Computed values

At the MACE-MPA-0 (machine-learned potential) level, MnCr2TeO8 in Cmmm (remark: not the ground state; without LO-TO splitting) shows a highest optical phonon frequency at Γ of 700 cm^-1.
At the r2SCAN meta-GGA level, a neutral vacancy on the Ge sublattice (V(Ge)) (next to 5 Ge, 2 Nb and 3 Ti) in Ti3NbGe5Si3 in P2 (supercell of 36 atoms) shows a N(E) within ~0.4 eV of EF of 0.383 states/eV per atom.
According to DFT-LDA, the (11-20) surface of Au3Ag in P-6m2 (4.3 Å film) (remark: doubtful: it includes the strain energy of another functional's geometry) has a surface energy σ of 1.67 J/m^2.
At the HSE03 level, the (110) surface of rock-salt SnSe in Fm-3m (6.3 Å film) shows a calculated energy gap of 0.00 eV. Experimentally, bulk SnSe (Pnma) has a band gap of 0.9 eV (approximate).
At the PET-MAD-S 1.6 (machine-learned potential) level, Sn5CdTe3Se3 in P1 shows a K0 of 26 GPa.
At the PET-MAD-S 1.6 (machine-learned potential) level, intermetallic TaPt2 in Cmcm shows an atomic volume of 16.1 Å3/atom. Experiment gives it a volume of 15.90 Å³/atom (diffraction).
At the r2SCAN meta-GGA level, the (0001) surface of TaRh3 in P63/mmc (13.3 Å film) shows a surface energy σ of 2.60 J/m^2.
At the DFT-LDA level, a sheet of Sn4PtS9Se in Cm (2 layers) (remark: doubtful) shows an electron affinity (EA) of 5.29 eV.
According to r2SCAN meta-GGA, Bi on the Hf site (Bi(Hf)) in strontium hafnium platinum oxide Sr2HfPtO6 in C2/m (1 out of 4) (remark: doubtful) has an energy of substitution of 9.18 eV.
At the r2SCAN meta-GGA level, the tantalum niobium nitride TaNb3N5 in Cm shows a mean separation ⟨d⟩ between tantalum and its 6 closest neighbors of 2.140 angstrom and a mean separation ⟨d⟩ between niobium and its 6 closest neighbors of 2.170 angstrom.
At the DFT (PBEsol) level, a slab model of the (100) surface of scandium palladium silicide Sc2PdSi2 (roughly 13 angstroms thick, using the ordered phase's crystallographic axes, outermost scandium atoms replaced by lutetium) shows a work function φ of 3.47 eV.
At the HISS level, a freestanding sheet of hafnium tantalum selenide HfTa2Se6 in C2/m (layer count 2) shows a calculated energy gap of 0.00 eV.
At the rVV10 level, a neutral vacancy on the S sublattice (V(S)) (site 1 of 8) in hafnium zirconium titanium sulfide Hf2ZrTiS8 in P3m1 (supercell of 36 atoms) (remark: doubtful: the cell isn't fully relaxed) shows a total spin moment per cell of 0.195 μ_B and a largest local magnetic moment (spin contribution) of 0.047 μ_B.
According to r2SCAN meta-GGA, a freestanding sheet of cobalt iodide CoI3 in R-3 (number of layers: 1) (remark: doubtful) has an effective mass of electrons of 7.08 m0.
According to optB88-vdW, P on the Se site (P(Se)) (site 3 of 4) in tungsten molybdenum selenide WMo3Se8 in P-6m2 (dopant: P, 12.5%) has a calculated HOMO-LUMO gap of 0.000 eV.
According to DFT (PBEsol), vanadium on the Ti site in titanium platinum gallium antimonide Ti2Pt2GaSb in I-42d (1 out of 8) has a total spin moment per cell of 1 μ_B and a largest local magnetic moment (spin contribution) of 1.128 μ_B.
At the r2SCAN+SOC level, LuMoO4Cl in P-1 shows an atomic volume of 16.7 Å3/atom.
According to HSEsol, the (110) facet of strontium platinum germanide Sr3Pt4Ge2 in C2/m (7.9 Å slab) has a N(E) within ~0.2 eV of EF of 0.378 states/eV per atom.
At the AM05 level, a neutral O interstitial in Ni2B in Pnma (24-atom cell) shows a N(E) within ~0.4 eV of EF of 0.491 states/eV per atom.
At the DFT (PBEsol) level, Ca4Cu2S5O in C2/m (remark: doubtful: the cell and its end members may not have kept one structure) shows an enthalpy of mixing ΔH_mix from the Immm end members Ca2CuO3 and Ca2CuS3 of 20.11 meV per atom.
According to MGGAC, a slab model of the (010) surface of lanthanum tin selenide La2SnSe (thickness: approx. 12 Å, indexing: ordered cell) has a work function φ of 2.68 eV.
According to HISS, intermetallic Y2IrPd3Ga4 in P-4m2 has a N(E) within ~0.4 eV of EF of 0.402 states/eV per atom.
According to r2SCAN meta-GGA, the neutral Au self-interstitial (Au(i)) in intermetallic Ba2Pt3AuGa4 in P-4m2 (supercell of 30 atoms) has a max. displacement of host atoms of 0.843 angstrom.
At the r2SCAN+SOC level, the neutral C self-interstitial (C(i)) in hafnium tantalum niobium carbide Hf2Ta3NbC6 in P-1 (supercell of 24 atoms) shows a N(E) within ~0.4 eV of EF of 0.275 states/eV per atom.
According to rev-vdW-DF2, the intermetallic La2Ni2Ga(110) surface in Cmmm (11.3 Å slab) has a work function φ of 2.80 eV.
According to HSE12+SOC, the (100) surface of Li2TlAsS4 in I-42m (9.9 Å film) has a calculated smallest valence-to-conduction band gap at the same k-point of 3.191 eV.
According to r2SCAN meta-GGA, neutral Y on the Pt site (Y(Pt)) (4-fold site) in yttrium iron platinum germanide Y2FePt3Ge4 in P-4m2 (supercell of 30 atoms) (remark: doubtful) has a total spin moment per cell of 7.585 μ_B.
According to DFT (PBEsol), a slab model of the (110) surface of intermetallic CaY2Ru (roughly 10 angstroms thick, using the ordered phase's crystallographic axes, outermost calcium atoms replaced by strontium) has a work function φ of 2.97 eV.
At the WC level, Pd3Ag4 in Immm shows a N(E) within ~0.2 eV of EF of 0.372 states/eV per atom.
According to BEEF-vdW, intermetallic AuAgCuIn in P3m1 has a N(E) within ~0.4 eV of EF of 0.277 states/eV per atom.
According to MACE-MPA-0 (machine-learned potential), intermetallic MnFe4 in P-1 has an atomic volume of 11.5 Å3/atom.
At the HSE06 hybrid DFT level, scheelite-type lutetium orthovanadate shows a calculated widest gap in the density of states around EF of 4.154 eV and a calculated HOMO-LUMO gap of 4.154 eV. When LuVO4 (I41/amd) is measured, the band gap is 3.8 eV (single crystal).